Computed values

1. In2PAs (space group P-4m2), [001], [100] shear strain component = +4.5%: r²SCAN lowest optical phonon at the zone centre (negative if imaginary) 60.86 cm⁻¹
2. HfTiS4 (space group I-4m2): LAK computed band gap 0.34 eV
3. MgSiN2 (space group R-3m): GGA-PBEsol energy relative to the Pna21 structure 214.5 meV/atom
4. BaPbTi2O6 (space group P4/mmm): rSCAN (remark: doubtful) electron effective mass 0.68 electron masses
5. SrBiCuS3 (space group Cmcm): BLYP formation energy -0.96 eV per atom
6. FeCoNiPt (space group P4/mmm), on the lattice of FePdNiPt: GGA-PBEsol magnetic moment 1.42 μB per atom; vs measured: unstrained Fe0.25Co0.25Ni0.25Pt0.25 (alloy, Fm-3m): saturation moment per atom = 1.456 μB (50 K, isothermal magnetization curve)
7. Hf3Si3N8 (space group Imm2), at p = 8 GPa: r²SCAN computed smallest direct gap 2.624 eV
8. TiYSc2O6 (space group R32), at p = 5 GPa: GGA-PBE change in volume -4.082 %
9. ZnHg5S6 (space group Pm): Stillinger-Weber (force field) volume 24.2 Å³ per atom
10. Si5C3 (space group R3m), at 3 GPa: PBE+D3(BJ) lattice constant a 2.700 Å, lattice constant c 42.01 Å, density 3.315 g/cm³, mean distance to the nearest neighbour 1.871 Å, shortest distance from Si to its first shell of neighbours 1.758 Å, longest distance from Si to its first shell of neighbours 2.751 Å
11. ZnSnO3 (space group Pnma): GGA-PBE computed smallest direct gap 1.065 eV; vs measured: ZnSnO3 (R-3): band gap = 3.7 eV (powder, optical absorption)
12. ThAl2 (space group P6/mmm), +1.2% uniaxial strain parallel to [0001]: r²SCAN mean transverse strain -0.304 %
13. HfZrTi2O8 (space group I-4), under biaxial strain of +2.4% in the (001) plane, other dimensions fixed: GGA-PBE mean distance to the nearest neighbour 1.933 Å, shortest distance from O to its first shell of neighbours 1.879 Å, longest distance from O to its first shell of neighbours 1.881 Å
14. Na4MnN2S (space group P4/mmm), at 4.5 GPa: r²SCAN density of states within about 0.2 eV of the Fermi level 0.226 states/eV per atom
15. Sc2InAlN4 (space group I-4m2), +1.6% (100) biaxial strain: GGA-PBEsol volume 11.2 Å³ per atom
16. RuNi (space group C2/m): GGA-PBEsol density of states within about 0.2 eV of the Fermi level 1.185 states/eV per atom, mean Fermi velocity 3.257 10⁵ m/s, Drude plasma energy (mean over directions) 5.995 eV, resistivity times mean free path, ρλ (mean over directions) 5.621 10⁻¹⁶ Ω m²